First-principles data

With DFT (r2SCAN), we obtain for Y2SiO4Se [Pbcm] a static dielectric constant κ of 19.0.
Experimentally, Zn2GeO4 (R-3) has a static permittivity of 7.02 (polycrystal, infrared dispersion analysis). Calculations on cubic spinel Zn<sub>2</sub>GeO<sub>4</sub> with DFT (r2SCAN) yield a static dielectric constant κ of 11.9.
With r2SCAN and r2SCAN+rVV10, we obtain for anti-Ruddlesden-Popper Sr4P2O [I4/mmm] a static dielectric constant κ of 32.1.
Calculations on HoAgTe<sub>2</sub> [P-42<sub>1</sub>m] with r2SCAN and r2SCAN+rVV10 yield a static dielectric constant κ of 17.6.
With DFT (r2SCAN), we obtain for pyrochlore Tm<sub>2</sub>Sn<sub>2</sub>O<sub>7</sub> a static dielectric constant κ of 19.7.
Calculations on ZnFeF5·2H2O [Imma] with r2SCAN+U and HSE06 yield a static dielectric constant κ of 7.9.
With PBEsol+U, we obtain for AgF<sub>2</sub> [Cmce] a static dielectric constant κ of 8.5.
Calculations on CrF<sub>4</sub> [C2/c] with r2SCAN+U+rVV10 and HSE06 yield a static dielectric constant κ of 5.4.